Simulation summary

crystal & space group & case & theory & remark & result & measured \\
\hline
manganosite (manganese(II) oxide) & - & - & DFT (PBEsol) & not the ground state; without LO-TO splitting & highest optical phonon frequency at Γ 355 1/cm & highest zone-centre phonon 292 cm⁻¹ (antiferromagnetic, rhombohedrally distorted rocksalt, single crystal, 5 K, far-infrared reflectivity) \\
rhombohedral TlScSSe & R3m, No. 160 & - & SevenNet-l3i5 (machine-learned potential) & - & bulk modulus K 43 GPa & - \\
rhombohedral PtNi3Si4 & R3, No. 146 & pressure: 6 GPa & DFT (LDA) & - & lattice parameter a 6.415 Å; lattice parameter c 7.751 Å; mass per unit volume 8.718 g/cm3; average nearest-neighbour interatomic distance 2.326 Å; minimum distance from Ni to its nearest neighbors 2.304 Å; longest Ni bond length in the first coordination shell 2.884 Å & - \\
TiSSe & - & free-standing 2D crystal, cell parameters taken from MoSSe & DFT (PBE) & doubtful & E_vac − E_CBM 5.67 eV & - \\